| Compound | Space group | System | measured | Method | Remark | Result |
|---|---|---|---|---|---|---|
| orthorhombic zinc silicon nitride | - | +1% biaxial strain in the (010) plane | - | PBE | - | d_max from N to its first coordination shell 1.771 Å; strain component in the direction normal to (010) -0.651 % |
| zincblende germanium carbide | F-43m, cubic | - | - | GFN1-xTB (tight binding) | - | atomic volume 12.4 A^3/atom |
| B2NP | P-6m2, hexagonal | - | - | MACE-MPA-0+D3(BJ) (machine-learned potential) | - | lowest zone-centre optic mode frequency (negative when imaginary) -269.2 cm⁻¹ |
| Au4InBi | R3, rhombohedral | - | - | LAK | - | theoretical VBM–CBM gap 0.00 eV |
| PbHgSe2 | P3m1 | - | - | PET-OMat-S+D3(BJ) (machine-learned potential) | - | atomic volume 31.9 A^3/atom |
| Zn4InGaO7 | P63/mmc | +2.4% biaxial strain in the (0001) plane | Zn4InGaO7 (amorphous): optical gap = 2.85 eV (298 K, nominal target composition, film Zn content differs, Tauc plot) | r2SCAN | - | theoretical VBM–CBM gap 1.39 eV |
| ordered In0.25Ga0.25Al0.5N | P3m1, trigonal | +2% biaxial strain in the (11-20) plane, other dimensions held | - | GLLB-SC | - | theoretical Eg^dir 1.715 eV |
| marcasite-type iron diselenide | Pnnm, orthorhombic | - | volume = 16.52 Å³/atom (198 K, diffraction) | LDA | doubtful | atomic volume 16.1 A^3/atom |
| La3AgGeS7 | P6_3, hexagonal | +2% biaxial strain in the (0001) plane | - | PBE | - | atomic volume 24.0 A^3/atom |
| MgZn2S2Se | P3m1 | - | - | revTPSS | - | average electron effective mass 0.18 m_e |
| RhPtO4 | Pmmm | - | - | PBE | - | atomic volume 11.0 A^3/atom |
| Fe2PCl | P-4m2 | - | - | PET-OMat-S (machine-learned potential) | - | E_form 0.06 eV per atom |
| Na4BaS2Cl2 | P4/mmm, tetragonal | - | - | PBEsol | - | Debye characteristic temperature from elastic data 195.4 K |
| BiSe | P21/c | - | BiSe (P-3m1): formation enthalpy = -44 kJ/mol (298.15 K, solution calorimetry) | MACE-MPA-0 (machine-learned potential) | doubtful: it includes the strain energy of another functional's geometry | E_form -0.20 eV per atom |
| InGaN2 | P-4m2 | - | - | GFN1-xTB (tight binding) | - | atomic volume 14.8 A^3/atom |
| La3Y3TaNbO14 | P1, triclinic | +1.6% biaxial strain in the (001) plane | - | PBE | - | theoretical Eg^dir 3.433 eV |
| CdBeSSe | Cm | - | - | PET-OMat-S (machine-learned potential) | - | bulk modulus B0 61 GPa |
| ordered Ge0.5Si0.5O2 | Imm2, orthorhombic | at 2.5 GPa | - | PBE | - | average electron effective mass 0.63 m_e |
| iron(III) niobate (FeNbO4) | Cmmm, orthorhombic | spins ferromagnetic | - | LAK | - | maximum spin magnetic moment on a single atom 4.174 μ_B |
| FeMn2Ni | P4/mmm, tetragonal | - | - | PBE | not the ground state | volumetric mass density 8.762 g cm⁻³; average nearest-neighbor distance ⟨dNN⟩ 2.450 Å; cell length a 3.465 Å; lattice parameter c 3.542 Å; mean distance d_avg of the 12 nearest atoms from the Mn site 2.468 Å |
| Pt2V2S7Te | P3m1 | - | - | LDA | - | near-Fermi-level density of states (DOS, window half-width ≈ 0.4 eV) 0.653 states/eV per atom; near-EF spin polarization -5.38 %; maximum spin magnetic moment on a single atom 0.337 μ_B |
| CaCuAlSb2 | P3m1, trigonal | +1.5% biaxial strain in the (0001) plane | - | vdW-DF-C09 | - | atomic volume 26.0 A^3/atom |
| IrNiSi2 | Pmm2, orthorhombic | +2% biaxial strain in the (001) plane, other dimensions held | - | PET-OMAD-S (machine-learned potential) | - | strain energy Es 13.53 meV/atom; average in-plane stress (tensile positive) 8.291 GPa |
| Sn3SiGe5C9 | P31m, trigonal | +2% biaxial strain in the (0001) plane | - | SevenNet-0 (machine-learned potential) | - | strain energy Es 12.00 meV/atom; average in-plane stress (tensile positive) 6.971 GPa |